DFT results

[GGA-PBEsol] Ta3CN2 (space group Amm2), (010) surface, 13.7 Å film: mean distance to the nearest neighbour = 2.054 Å, distance between the film's outermost nuclei = 12.75 Å, shortest distance between two atoms = 1.969 Å
[GGA-PBE] VSnSe3S, two-dimensional crystal: spin polarisation near the Fermi level = 36.92 %, largest spin moment on one atom = 0.732 μB
[GGA-PBE] Ti2CO (space group R-3m), neutral nitrogen interstitial (N(i)), cell size N_atoms = 28: density of states within about 0.4 eV of the Fermi level = 0.340 states/eV per atom
[GGA-PBEsol] YCu2Er (space group Fm-3m), gold-on-copper substitution (Au(Cu)), on 1 of 16 sublattice sites: density of states within about 0.4 eV of the Fermi level = 1.572 states/eV per atom, spin polarisation near the Fermi level = -59.98 %, largest spin moment on one atom = 2.555 μB
[optB86b-vdW] ZrCuSiAs (space group P4/nmm), (100)-oriented surface, slab thickness = 7.3 Å (remark: doubtful: it includes the strain energy of another functional's geometry): surface energy = 1.86 J/m²
[PBE+D3(BJ)] CdSnTe3 (space group R3m), (11-20) surface, 8.8 Å film: electron affinity = 4.05 eV
[DFT-LDA] TiPtSe2Te2 (space group Cm), two-dimensional crystal, 1 layer thick: cleavage energy = 0.35 J/m²
[MACE-MPA-0 (machine-learned potential)] TaNbCN (space group Cm): formation energy = -0.60 eV per atom
[SevenNet-0+D3(BJ) (machine-learned potential)] wurtzite aluminum nitride, neutral nitrogen self-interstitial (N(i)), N-rich limit, 36-atom supercell: formation energy = 3.49 eV
[GGA-PBE] PtNiGeSi (space group P21/m), (010)-oriented surface, slab thickness = 3.6 Å: surface energy = 1.00 J/m²
[GGA-PBEsol] gamma-zirconium monohydride (space group P42/mmc), (101)-oriented surface, slab thickness = 10.9 Å (remark: doubtful: it includes the strain energy of another functional's geometry): surface energy = 1.71 J/m²
[GGA-PBE] Sc2GaBi3 (space group P-6m2), neutral bismuth vacancy defect (v(Bi)) (6-fold site), cell size N_atoms = 24: mean outward shift of the defect site's first shell of neighbours = 0.142 Å, largest shift of a host atom = 0.144 Å
[GGA-PBE] Pt2NiCu9 (space group P4/mmm), gold-on-copper substitution (Au(Cu)) (site 4 of 4), dopant: Au, 5.56% (remark: doubtful): density of states within about 0.4 eV of the Fermi level = 0.471 states/eV per atom
[revPBE+D3(BJ)] ordered BiSbS0.5Te2.5 (space group Cm), germanium-on-antimony substitution (Ge(Sb)) (site 1 of 2), on 1 of 6 sublattice sites: calculated widest gap near the Fermi level = 0.318 eV, calculated gap between filled and empty levels = 0.000 eV
[PET-OMat-S (machine-learned potential)] ordered Cd0.25Mg0.25Zn0.5Se (space group P-42m): shear modulus (Hill average) = 21.35 GPa, Young's modulus (Hill average) = 56.05 GPa, highest zone-centre vibration of the computed cell = 283.4 cm⁻¹, energy of mixing from CdZn3Se4 and CdMg3Se4 in the P-43m structure = 4.743 meV/atom, Poisson's ratio (Hill average) = 0.312, longitudinal speed of sound in a polycrystal = 4.094 km/s
[PBE+D3(BJ)] SnSSe (space group Cm), two-dimensional crystal, 2L (remark: doubtful): electron affinity = 5.32 eV
[GGA-PBE] ordered Hf0.5Zr0.5N (space group P4/mmm), (110)-oriented surface, slab thickness = 9.0 Å: density of states within about 0.2 eV of the Fermi level = 0.381 states/eV per atom
[GGA-PBE] BaMgC2O6 (space group R-3m): lattice constant a = 5.079 Å, lattice constant c = 16.87 Å, density = 3.723 g/cm³, mean distance to the nearest neighbour = 1.542 Å, shortest distance between two atoms = 1.296 Å; vs experiment: a = 5.022, c = 16.77 Å (diffraction); BaMgC2O6 (norsethite, R32): density 3.838 g/cm³ (powder, X-ray density)
[MACE-MPA-0 (machine-learned potential)] HfNi4As2 (space group P42/mnm), neutral nickel-on-hafnium antisite (Ni(Hf)), 28 atoms per supercell, pure elements as reference: formation energy = 2.34 eV
[MACE-MPA-0+D3(BJ) (machine-learned potential)] tungsten sulfoselenide (space group P-6m2), neutral tungsten vacancy defect (v(W)) (next to 6 Se), 24 atoms per supercell, pure elements as reference: formation energy = 3.27 eV
[DFT-LDA] Ge3Si2C (space group Imm2), (100) surface, 9.1 Å film: mean distance to the nearest neighbour = 2.037 Å, distance between the film's outermost nuclei = 8.143 Å, shortest distance between two atoms = 1.770 Å
[GGA-PBEsol] NbCoSn (space group I-4m2), neutral Co vacancy, under -1.5% of biaxial strain in the (001) plane, 24-atom cell: mean outward shift of the defect site's first shell of neighbours = -0.049 Å, largest shift of a host atom = 0.071 Å
[vdW-DF-C09] SrCaZnWO6 (space group Pc): hole mass (harmonic mean over directions) = 0.925 m_e, energy of mixing from Sr2ZnWO6 and Ca2ZnWO6 in the P21/c structure = 11.03 meV/atom
[LAK] ordered W0.5Mo0.5S2 (space group P-6m2), vanadium-on-tungsten substitution, on 1 of 4 sublattice sites: calculated gap between filled and empty levels = 0.000 eV